Simulation summary

CeIr2Sn2 (Cmme), point defect La_Ce, 1 out of 6 | PBEsol | density of states N(E) averaged over approximately EF ± 0.4 eV: 1.689 states/eV per atom | spin polarization near the Fermi level: 46.65 % | highest spin magnetic moment among all atomic sites: 0.665 μ_B
CaPdIn (P31m), neutral H interstitial, 27-atom cell | MS-B86bl | density of states N(E) averaged over approximately EF ± 0.4 eV: 0.490 states/eV per atom
Cu2FeGeSe4 (Fmm2), point defect Bi_Ge, 1 out of 4 | r²SCAN | density of states N(E) averaged over approximately EF ± 0.4 eV: 0.224 states/eV per atom | spin polarization near the Fermi level: -8.87 % | cell spin magnetic moment: 0.245 μ_B | highest spin magnetic moment among all atomic sites: 3.391 μ_B
Y3ZnAl2 (P-3m1) | rSCAN | density of states N(E) averaged over approximately EF ± 0.4 eV: 0.492 states/eV per atom
Mg15Sc (P-6m2), point defect Li_Mg (site 3 of 5), 1 out of 45 | PBEsol | density of states N(E) averaged over approximately EF ± 0.4 eV: 0.494 states/eV per atom
Ti2TaRu6Al3 (P-3m1) | r2SCAN+SOC | density of states N(E) averaged over approximately EF ± 0.4 eV: 0.660 states/eV per atom
NbRh (P4/mmm), point defect Hf_Nb, 1 out of 16 | r²SCAN | density of states N(E) averaged over approximately EF ± 0.4 eV: 0.824 states/eV per atom
Ti3IrO (I4/mcm), Sb substituting for Ir, 1 in 8 | SOGGA | density of states N(E) averaged over approximately EF ± 0.4 eV: 0.829 states/eV per atom
AlB2-type chromium diboride | rMS-RPBEl | density of states N(E) averaged over approximately EF ± 0.4 eV: 0.439 states/eV per atom | spin polarization near the Fermi level: 56.70 % | highest spin magnetic moment among all atomic sites: 1.975 μ_B; vs experiment: ordered moment = 0.5 μB (hexagonal C32 (AlB2-type), single crystal, for Cr, neutron scattering)
Ti4Co7Ge6 (Im-3m) | HISS | density of states N(E) averaged over approximately EF ± 0.4 eV: 0.623 states/eV per atom
BaMoSbO6 (P312), point defect O_i^×, supercell of 27 atoms | SCAN | density of states N(E) averaged over approximately EF ± 0.4 eV: 0.105 states/eV per atom
Hf3ZrN2 (P-3m1), O substituting for N (next to 6 Hf), 1 in 12 | r²SCAN | density of states N(E) averaged over approximately EF ± 0.4 eV: 0.584 states/eV per atom
MgV2Ga4 (I4/mmm), point defect Va_Ga^×, supercell of 28 atoms | HISS | density of states N(E) averaged over approximately EF ± 0.4 eV: 0.324 states/eV per atom
ordered IrRhZnAl0.75In0.25 (P-42m) | r²SCAN (remark: doubtful) | density of states N(E) averaged over approximately EF ± 0.4 eV: 0.288 states/eV per atom
Zr3MoRh2 (P4/mmm), Nb substituting for Zr (14-fold site), 1 in 12 | HISS | density of states N(E) averaged over approximately EF ± 0.4 eV: 0.437 states/eV per atom
Ta3Nb5As3P5 (Cm) | r²SCAN | density of states N(E) averaged over approximately EF ± 0.4 eV: 0.201 states/eV per atom
LaYSb (P4/nmm) | PBEsol | density of states N(E) averaged over approximately EF ± 0.4 eV: 1.142 states/eV per atom | GH: 31.83 GPa | Hill-averaged Young's modulus: 81.34 GPa | stiffness matrix element C11: 96.21 GPa | stiffness matrix element C12: 52.69 GPa | stiffness matrix element C13: 30.87 GPa
Ba2Ag4Zn3Ga (C222) | r2SCAN+SOC | density of states N(E) averaged over approximately EF ± 0.4 eV: 0.488 states/eV per atom
MgTiPt6 (P4/mmm), point defect Pt_Mg^×, supercell of 32 atoms | OFR2 | density of states N(E) averaged over approximately EF ± 0.4 eV: 0.735 states/eV per atom
PbSi3 (P-4m2), point defect In_Pb, 1 out of 8 | WC | density of states N(E) averaged over approximately EF ± 0.4 eV: 0.195 states/eV per atom
Sr4Pd8BiSb3 (Fmm2) | BEEF-vdW | density of states N(E) averaged over approximately EF ± 0.4 eV: 0.447 states/eV per atom
Sc4GeAsTe2 (P2/m), point defect v_Ge^×, supercell of 32 atoms | SOGGA11 | density of states N(E) averaged over approximately EF ± 0.4 eV: 0.438 states/eV per atom
Ba2MgGa7 (P-4m2), point defect Sn_Mg, 1 out of 4 | SCAN+rVV10 | density of states N(E) averaged over approximately EF ± 0.4 eV: 0.283 states/eV per atom
MgRh2In (P4/mmm) | LDA+SOC | density of states N(E) averaged over approximately EF ± 0.4 eV: 0.383 states/eV per atom